compound	space group	system	method	remark	result	measured
CoFe$_3$Ni$_4$	P4/mmm, no. 123	-	r²SCAN	-	enthalpy of formation -0.08 eV atom⁻¹	-
Hg$_3$CdSe$_2$Te$_2$	R3m, no. 160	at the lattice parameters of Hg$_3$ZnSe$_2$Te$_2$	SCAN0	-	computed direct band gap 0.567 eV	-
Rb$_2$NiBr$_5$	I4mm, no. 107	-	PBEsol	-	cell volume per atom 32.6 Å3/atom	-
La$_2$NiZnO$_6$	C2/m, no. 12	-	PBEsol+SOC	-	average electron effective mass 1.19 mₑ	-
TaMoRuCo$_4$Rh	Amm2, no. 38	uniaxial strain ε = -3% along [100]	HSE06	-	computed energy band gap 0.00 eV	-
InAl$_5$As$_3$P$_3$	P3m1, no. 156	uniaxial strain ε = -2.25% along [11$\bar{2}$0]	HSE06	-	computed direct band gap 1.907 eV; harmonic mean of the directional hole effective masses 0.310 mₑ; energy relative to the unstrained structure 4.359 meV atom⁻¹; uniaxial stress (+ tensile, − compressive) -2.774 GPa	-
coronene (C$_{24}$H$_{12}$)	-	pressure: 3 GPa	TASK	-	computed energy band gap 2.57 eV	C24H12 (P21/c): optical gap = 2.8 eV (film, 100 nm, electron energy-loss spectroscopy)
kotulskite (PdTe)	-	sheared by +2.25% between the [1$\bar{1}$00] and [0001] axes	SevenNet-l3i5 (machine-learned potential)	-	energy relative to the unstrained structure 0.539 meV atom⁻¹; tangential stress 0.347 GPa	-
BaTiS$_3$	P4mm, no. 99	-	PBEsol+DMFT	-	largest lasting magnetic moment of any d shell in the paramagnetic regime 0.000 μB; largest unscreened (instantaneous) d-shell local moment 1.471 μB	-
ZrPd$_8$	I4/mmm, no. 139	-	PBEsol	-	enthalpy of formation -0.43 eV atom⁻¹	-
MnCoB2	Pmc21	-	r²SCAN	-	density of states within about 0.2 eV of the Fermi energy 0.405 states/eV per atom; degree of spin polarisation around E$_F$ -48.73 %; largest atomic spin magnetic moment 2.284 μB; atomic orbital magnetic moment (most magnetic element) 0.014 μB	-
NbSn$_2$S$_2$Se$_4$	P3m1, no. 156	+2.4% biaxial strain parallel to (0001), zero out-of-plane strain	SCAN+rVV10	-	density of states within about 0.2 eV of the Fermi energy 0.641 states/eV per atom; energy relative to the unstrained structure 14.79 meV atom⁻¹; average of the two in-plane principal stresses (tension taken as positive) 3.802 GPa	-
Ni$_3$Ir$_2$PtCu$_9$	Cm, no. 8	-	r²SCAN	doubtful	enthalpy of formation 0.03 eV atom⁻¹	-
TiMo$_8$	I4/mmm, no. 139	-	EAM (force field)	-	lowest zone-centre optic mode frequency (negative when imaginary) 136.3 cm^-1	-
Mg$_2$PbF$_6$	P$\bar{3}$1m, no. 162	-	HSE06+BSE	-	lowest direct exciton binding energy 1.349 eV; E$_X$ (lowest bright state) 5.445 eV; 589 nm refractive index with excitonic contributions included 1.673	-
Y$_4$SnTe$_4$	C2/m, no. 12	ε$_{biax}$ = +1.5% in the (100) plane	LDA	-	density of states within about 0.2 eV of the Fermi energy 0.120 states/eV per atom	-
ZnCN$_2$	R$\bar{3}$m, no. 166	-	HSE06	-	computed energy band gap 3.40 eV	ZnCN2 (I-42d): band gap = 4.32 eV (indirect gap)
Sn2Ti2S3Te5	P3m1	-	rVV10	-	enthalpy of formation -0.40 eV atom⁻¹	-
K$_2$TlAs	Amm2, no. 38	-	r²SCAN	-	K$_0$ 18 GPa	-
MnFeCo2Ge2	Pmc21	-	MACE-MPA-0 (machine-learned potential)	doubtful: it relaxed to a cell whose proportions differ from the given one's by over 8%	enthalpy of formation -0.18 eV atom⁻¹	-
Sr2LiZn2Sb3	P63/mmc	at 0.5 GPa	vdW-DF2	-	cell volume per atom 30.1 Å3/atom	-
Ba$_3$ZrTi$_2$O$_9$	Amm2, no. 38	-	PBEsol	-	average electron effective mass 0.62 mₑ	-
Ag$_5$Al$_2$	I4/mmm, no. 139	-	PBEsol	-	density of states within about 0.2 eV of the Fermi energy 0.231 states/eV per atom	-
CuCoSnSe$_4$	Imma, no. 74	-	HSE06	-	maximum first-shell Se–neighbour separation r$_{max}$ 2.662 Å	-